Simulation summary

| Compound | Symmetry | Case | Theory | Remark | Result | expt. |
|---|---|---|---|---|---|---|
| Bi₂Te₃ | - | nanosheet | DFT (PBEsol) | - | lowest zone-center optical phonon frequency (negative if imaginary) 38.59 cm-1 | - |
| Sn₂GeSi | P3m1, #156 | - | RPBE | - | lowest zone-center optical phonon frequency (negative if imaginary) 43.11 cm-1 | - |
| MnCr2O4 | F-43m | +1% biaxial strain in the (001) plane | DFT (PBEsol) | - | net magnetization 0.86 μB per atom | unstrained MnCr2O4 (spinel, Fd-3m): saturation moment per atom 0.171 μB |
| MgCd2HgTe4 | Pm | +3.38% shear strain between [010] and [100] | DFT-LDA | - | calculated band gap 0.43 eV | - |
| rock-salt RbH | Fm-3m, #225 | ε_biax = -3% in the (001) plane | DFT-LDA | - | electron band mass 0.43 m0 | - |
| MoVP₂ | Imm2, #44 | - | MACE-MPA-0 (machine-learned potential) | without LO-TO splitting | highest Γ-point phonon frequency 338 cm-1 | - |
| Be₃MgO₄ | Pm, #6 | - | DFT (PBEsol) | - | mean distance d_avg of the 4 nearest atoms from the Mg site 1.894 Å | - |
| Sr₂HfSnO₆ | Fm-3m, #225 | - | DFT (PBEsol) | - | electron band mass 0.34 m0 | - |
| Cu₂MnSnS₄ | Fmm2, #42 | - | WC | - | largest local spin magnetic moment μ_spin 4.315 μB | Cu2MnSnS4 (I-42m): ordered moment 4.28 μB (single crystal, for Mn, 2 K, single-crystal neutron diffraction) |
| MnSe₂ | Pnma, #62 | - | DFT-LDA | doubtful: it includes the strain energy of another functional's geometry | E_f -0.36 eV/atom | MnSe2 (Pa-3): formation enthalpy -40 kcal/mol, or -0.578 eV/atom |
| Nb₃CN₂ | C2/m, #12 | +3.6% [001] uniaxial strain | r2SCAN meta-GGA | - | volume per atom 11.1 A^3/atom | - |
| HfZrGe₂O₈ | I-4, #82 | ε_biax = +2% in the (001) plane | DFT (PBE) | doubtful | harmonic mean of the directional hole effective masses 0.934 m0; elastic strain energy 11.01 meV per atom | - |
| Ga₃N₂As | Imm2, #44 | - | DFT (PBEsol) | - | crystallographic density Dx 5.985 g/cc; mean NN distance 2.035 Å; lattice constant a 3.431 Å; lattice parameter b 10.38 Å; c 4.863 Å; mean distance d_avg of the 4 nearest atoms from the N site 1.999 Å | - |
| Ru2Ga | Cmmm | on the lattice of Fe2Ga | DFT (PBEsol) | - | near-Fermi-level density of states (DOS, window half-width ≈ 0.4 eV) 0.789 states/eV per atom | - |
| Cd3SSeTe | P3m1 | - | PBE+D3(BJ) | doubtful: it includes the strain energy of another functional's geometry | E_f -0.49 eV/atom | - |
| KBBF (KBe₂BO₃F₂) | - | - | DFT-LDA | - | harmonic mean of the directional hole effective masses 2.596 m0 | - |
| Zn₄SnGeSi₂N₈ | P1, #1 | -1% [100] uniaxial strain | DFT (PBE) | - | volume per atom 11.6 A^3/atom | - |
| L11 CoPt | R-3m, #166 | - | DFT (PBEsol) | - | lattice constant a 2.664 Å; c 12.74 Å; crystallographic density Dx 16.16 g/cc; mean NN distance 2.622 Å; min. Pt–1NN distance 2.622 Å; longest Pt bond length in the first coordination shell 2.664 Å | CoPt (P4/mmm): density 15.5 g/cm³ (equiatomic permanent-magnet alloy) |
| MnLi | Pm-3m, #221 | - | DFT-LDA | - | calculated band gap 0.00 eV | - |
| KTiOSe | Pmm2, #25 | ε_biax = -1.5% in the (100) plane | SCAN | - | largest local spin magnetic moment μ_spin 0.885 μB | - |
| Si₄CGe₃ | Amm2, #38 | +3% [100] uniaxial strain | DFT (PBE) | - | near-Fermi-level density of states (DOS, window half-width ≈ 0.2 eV) 0.129 states/eV per atom | - |
| WB4 | Immm | +1.5% biaxial strain in the (001) plane | DFT (PBEsol) | - | volume per atom 8.7 A^3/atom | unstrained WB4 (P63/mmc): volume 7.42 Å³/atom (diffraction) |
| scheelite SrWO₄ | - | under an applied pressure of 10 GPa | DFT (PBEsol) | - | calculated band gap 4.42 eV | - |
| Fe5Pt2Ni3 | P4/mmm | -1% biaxial strain in the (001) plane | DFT (PBEsol) | - | lattice constant a 2.566 Å; c 17.93 Å; crystallographic density Dx 11.89 g/cc; mean NN distance 2.508 Å; min. Pt–1NN distance 2.566 Å; longest Pt bond length in the first coordination shell 2.657 Å | - |